DFT results

With PBE+D3, we obtain for yttrium tritelluride (space group Cmcm, orthorhombic) a volume of 28.9 Å3/atom. Measurements on CuWO4 (P-1) find a volume of 11.02 Å³/atom (diffraction). Calculations on triclinic CuWO4 (space group P-1) with r²SCAN yield a volume of 11.1 Å3/atom.